## CsSnF3 in R3c, on the lattice of CsPbF3
LDA results
hole effective mass (harmonic mean over directions): 1.037 m0

## delta-Pd2Al3, -1% uniaxial strain along [1-100]
rSCAN results
density of electronic states g(E) within roughly 0.2 eV on either side of the Fermi level: 0.215 states/eV per atom

## KHBr2 in I4/mcm
r²SCAN results
theoretical band gap: 5.22 eV

## MgCd2Hg2S5 in R3m
r²SCAN results
CBM effective mass: 0.11 m0

## Ca5MgSe6 in P-62m
PET-OMat-S (machine-learned potential) results
V/N: 31.1 Å³/atom

## orthorhombic BeSiN2 in Pna21, -0.8% uniaxial strain along [010]
HSE06@PBE results
theoretical band gap: 6.46 eV

## RbGaBr6 in P1
r²SCAN results
remark: doubtful
CBM effective mass: 2.26 m0

## PtTaNbTe6 in Cm
r2SCAN+rVV10 results
formation energy from the elements: -0.43 eV per atom

## Mn2FeAs in F-43m
PET-OMat-S (machine-learned potential) results
bulk elastic modulus: 186 GPa

## MnMoF6 in P63/mmc
r²SCAN results
V/N: 13.6 Å³/atom

## ordered CoGa0.8Al0.2 in P4/mmm, +0.75% uniaxial strain along [110]
GGA-PBEsol results
remark: doubtful: the average over energy may be far from the value at the Fermi level itself, and can even change the other way
density of electronic states g(E) within roughly 0.2 eV on either side of the Fermi level: 0.620 states/eV per atom

## C5H6O2 in P21/c
BEEF-vdW results
V/N: 9.8 Å³/atom
measured: volume 9.14 Å³/atom (163 K, diffraction)

## U2Ni2In in P4/mbm, +2.4% biaxial strain in the (001) plane
r²SCAN results
magnetization M: 0.67 μ_B/atom

## Ca2Ge in Fm-3m
r²SCAN results
formation energy from the elements: -0.72 eV per atom

## InGaAlS3 in Cm
PET-OMat-S+D3(BJ) (machine-learned potential) results
isotropic shear modulus μ (Hill approximation): 15.57 GPa
VRH-averaged elastic modulus E: 39.41 GPa
Poisson's ratio (Voigt–Reuss–Hill average): 0.265

## ordered Cd0.25Zn0.75Se in I-42m
GGA-PBEsol results
isotropic shear modulus μ (Hill approximation): 24.47 GPa
VRH-averaged elastic modulus E: 64.85 GPa
second-order elastic constant C11: 82.22 GPa
second-order elastic constant C12: 52.02 GPa
second-order elastic constant C13: 51.77 GPa